How well do first-principles methods describe MnAl6 (Cmcm)?

### Band gap
| source | value | notes |
|---|---|---|
| DFT (LDA) | 0.00 eV | calculated |
| revPBE | 0.00 eV | calculated |
| HISS | 0.00 eV | calculated |
| hybrid DFT (HSE06) | 0.00 eV | calculated |
| MS2 | 0.00 eV | calculated |
| rSCAN | 0.00 eV | calculated |
| DFT (PBEsol) | 0.00 eV | calculated |
| WC | 0.00 eV | calculated |
| AM05 | 0.00 eV | calculated |
| DFT (PBE) | 0.00 eV | calculated |
| r²SCAN+rVV10 | 0.00 eV | calculated |
| r²SCAN-L | 0.00 eV | calculated |
| DFT (r2SCAN) | 0.00 eV | calculated |
| vdW-DF-cx | 0.00 eV | calculated |
| lab | 0 eV | metallic, no gap |

### Density
| source | value | notes |
|---|---|---|
| DFT (r2SCAN) | 3.39 g/cm³ | calculated |
| DFT (LDA) | 3.52 g/cm³ | calculated |
| DFT (PBE) | 3.353 g/cm³ | calculated |
| DFT (PBEsol) | 3.411 g/cm³ | calculated |
| lab | 3.27 g/cm³ | single crystal, contains slight Zn, Zn0.03Mn0.96Al6 |
| lab | 3.3065 g/cm³ | single crystal, contains slight Zn, Zn0.03Mn0.96Al6, X-ray density |

### Formation energy
| source | value | notes |
|---|---|---|
| PET-OMat-S (machine-learned potential) | -0.177 eV/atom | calculated |
| DFT (LDA) | -0.176 eV/atom | calculated |
| DFT (r2SCAN) | -0.116 eV/atom | calculated |
| lab | -21.6 kcal/mol, or -0.134 eV/atom | formation enthalpy, 298 K |
| lab | -86.65 kJ/mol, or -0.1283 eV/atom | formation enthalpy |